Crystal & Space group & Case & expt. & Method & Result \\
\hline
RbKPdBr4 & Pmmm & - & - & DFT-LDA & computed direct gap E$_g$,dir 1.105 eV \\
Al$_3$BN$_2$P$_2$ & P-4m2, No. 115 & +0.8% equibiaxial strain in (001) & - & HISS & computed direct gap E$_g$,dir 1.643 eV; strain energy 1.292 meV atom⁻¹; average in-plane normal stress (+ tensile, − compressive) 2.015 GPa \\
Li$_3$PSe$_4$ (lithium tetraselenophosphate) & I-42m, No. 121 & - & - & PBE0 & computed direct gap E$_g$,dir 3.753 eV \\
Ca$_2$MgB$_2$O$_6$ & C2/m, No. 12 & - & - & PBEsol+D3(BJ) & computed direct gap E$_g$,dir 4.368 eV \\
Ag$_2$Cu$_2$TiTe$_4$ & I-42m, No. 121 & -1.5% equibiaxial strain in (001) & - & HSE & computed direct gap E$_g$,dir 1.783 eV; strain energy 2.185 meV atom⁻¹; average in-plane normal stress (+ tensile, − compressive) -0.877 GPa \\
GaVO$_4$ (gallium vanadate) & I-4, No. 82 & - & - & HSE & computed direct gap E$_g$,dir 5.477 eV \\
InGaS$_2$Se & Cm, No. 8 & under biaxial strain of +2.25% in the (001) plane, other dimensions fixed & - & DD-RSH-CAM & computed direct gap E$_g$,dir 1.940 eV \\
As$_2$O$_3$ (arsenic trioxide) & P31c, No. 159 & P = 7.5 GPa & As2O3 (monoclinic, P21/c) at ambient pressure: band gap 4.0 eV & HISS & computed direct gap E$_g$,dir 4.153 eV \\
SrSnSe$_2$ & R-3m, No. 166 & - & - & HSE & computed direct gap E$_g$,dir 1.589 eV \\
BF2 & P21/c & at 2 GPa & - & PBE0 & computed direct gap E$_g$,dir 7.577 eV \\
BaCu$_2$HfS$_4$ & I222, No. 23 & uniaxial [100] strain of +2.4% & - & evGW0@r²SCAN & computed direct gap E$_g$,dir 2.682 eV \\
Ga$_2$Te$_5$ (digallium pentatelluride) & I4/m, No. 87 & -2.4% equibiaxial strain in (001) & Ga2Te5 (I4/m): smallest direct gap 1.36 eV (film, optical absorption corrected for scattering) & HSE & computed direct gap E$_g$,dir 1.508 eV \\